When Al₄As₂PSb (I-42m) is calculated with DSH, the theoretical widest gap near the Fermi level is 1.946 eV and the theoretical gap between filled and empty levels is 1.946 eV.
When a C dopant on a Se site in wurtzite cadmium selenide (substitution level 1/18) is calculated with r²SCANh (remark: doubtful), the theoretical widest gap near the Fermi level is 0.816 eV. In experiments on undoped CdSe (hexagonal, P63mc), the band gap is 1.74 eV.
When scandium indium aluminum nitride (Sc₂InAlN₄) (P4/mmm) is calculated with HISS, the theoretical widest gap near the Fermi level is 2.640 eV and the theoretical gap between filled and empty levels is 2.640 eV.
We ran DFT-HSE06 on a neutral W interstitial in yttrium tungsten nitride (YWN₃) (Cmcm) (calculated in a cell of 30 atoms) (remark: doubtful) and found that its theoretical widest gap near the Fermi level is 1.002 eV.
We ran DFT-HSE06 on rhombohedral antimony(III) telluride (R-3m) and found that its theoretical widest gap near the Fermi level is 0.528 eV and its theoretical gap between filled and empty levels is 0.528 eV. As measured, it has a band gap of 0.28 eV.
We ran PBEsol0 on a S dopant on an O site in LiNbO3-type lithium tantalate (substitution level 1/24) and found that its theoretical widest gap near the Fermi level is 4.290 eV and its theoretical gap between filled and empty levels is 4.290 eV. When undoped LiTaO3 (R3c) is measured, the band gap is 4.8 eV (powder, UV-vis diffuse reflectance).
When a Hg dopant on a Cd site in CdMgSeTe (R3m) (substitution level 1/16) is calculated with DFT-HSE06, the theoretical widest gap near the Fermi level is 1.756 eV and the theoretical gap between filled and empty levels is 1.756 eV.
We ran HISS on Cd₄S₃Te (R3m) and found that its theoretical widest gap near the Fermi level is 1.007 eV and its theoretical gap between filled and empty levels is 1.007 eV.
We ran DFT-r2SCAN on a neutral F interstitial in cesium scandium mercury fluoride (CsScHgF₆) (P312) (calculated in a cell of 27 atoms) and found that its theoretical widest gap near the Fermi level is 3.952 eV and its theoretical gap between filled and empty levels is 0.116 eV.
We ran MS1 on a F dopant on an O site (site 4 of 4) in magnesium zinc oxide (Mg₃Zn₄O₇) (Imm2) (substitution level 1/14) and found that its theoretical widest gap near the Fermi level is 1.681 eV and its theoretical gap between filled and empty levels is 0.000 eV.
When Cd substituting for Sc (site 2 of 3) in B-type Sc2O3 (C2/m) (1 in 18) is calculated with DFT-HSE06, the theoretical widest gap near the Fermi level is 4.394 eV, the theoretical gap between filled and empty levels is 0.363 eV, the net spin moment of the cell is 1 μB and the largest spin moment on one atom is 0.283 μB. When undoped Sc2O3 (cubic, Ia-3) is measured, the band gap is 6.0 eV.
We ran DFT-HSE06 on an Al dopant on a Zn site (site 1 of 2) in magnesium cadmium zinc oxide (MgCdZn₄O₆) (P3) (substitution level 1/12) and found that its theoretical widest gap near the Fermi level is 2.398 eV and its theoretical gap between filled and empty levels is 0.000 eV.
When a Cl dopant on a Br site (next to 2 Mg and 1 Ni) in magnesium nickel bromide (Mg₂NiBr₆) (C2/m) (substitution level 1/18) is calculated with DFT-HSE06 (remark: doubtful), the theoretical widest gap near the Fermi level is 3.523 eV.
We ran DFT-HSE06 on Cr substituting for Cu in stannite Cu2CdSnSe4 (I-42m) (1 in 10) and found that its theoretical widest gap near the Fermi level is 0.329 eV, its theoretical gap between filled and empty levels is 0.170 eV, its net spin moment of the cell is 5 μB and its largest spin moment on one atom is 4.118 μB. In experiments on undoped Cu2CdSnSe4 (I-42m), the band gap is 0.96 eV.
When Al₃InP₂Sb₂ (R3m) is calculated with GW (G0W0@HSE06), the theoretical widest gap near the Fermi level is 1.435 eV and the theoretical gap between filled and empty levels is 1.435 eV.
When a Se dopant on an O site in cubic STO (substitution level 1/24) is calculated with PBEsol+U (remark: doubtful: the cell's symmetry or starting geometry may have kept it from a lower structure), the theoretical widest gap near the Fermi level is 1.541 eV and the theoretical gap between filled and empty levels is 1.541 eV. As measured, undoped SrTiO3 (Pm-3m) has a band gap of 3.2 eV (bulk).
When a Ge dopant on a Bi site (site 3 of 4) in bismuth tantalum oxide (Bi₄Ta₂O₁₁) (P-1) (substitution level 1/8) is calculated with DFT-PBEsol, the theoretical widest gap near the Fermi level is 1.122 eV and the theoretical gap between filled and empty levels is 0.648 eV.
When Hg substituting for Al (site 2 of 2) in Ga3Al4N7 (C2/m) (1 in 16) is calculated with r²SCAN+rVV10, the theoretical widest gap near the Fermi level is 1.752 eV and the theoretical gap between filled and empty levels is 0.208 eV.
When WZ gallium(III) arsenide is calculated with mTASK, the theoretical widest gap near the Fermi level is 1.531 eV and the theoretical gap between filled and empty levels is 1.531 eV. In the lab, GaAs (cubic, F-43m) shows a band gap of 1.4 eV (298 K).
When a neutral S vacancy (site 4 of 4) in Zn2SSe (Pm) (32-atom cell) is calculated with LDA (VWN), the theoretical widest gap near the Fermi level is 1.418 eV and the theoretical gap between filled and empty levels is 1.418 eV.
When intermetallic CsRb₃Cd₂Sn₂ (Pm) is calculated with B1WC, the theoretical widest gap near the Fermi level is 0.894 eV and the theoretical gap between filled and empty levels is 0.894 eV.
We ran DFT-HSE06 on a Sb dopant on a Hg site in cinnabar-type mercury(II) oxide (substitution level 1/12) and found that its theoretical widest gap near the Fermi level is 0.850 eV and its theoretical gap between filled and empty levels is 0.000 eV. In the lab, undoped HgO (Pnma) shows a band gap of 1.9 eV (powder).
We ran DFT-PBEsol on N substituting for O in K2SO3 (P-3m1) (1 in 18) and found that its theoretical widest gap near the Fermi level is 3.307 eV and its theoretical gap between filled and empty levels is 0.977 eV.
We ran DFT-HSE06 on In5Al3As8 (Cm) and found that its theoretical widest gap near the Fermi level is 1.141 eV and its theoretical gap between filled and empty levels is 1.141 eV.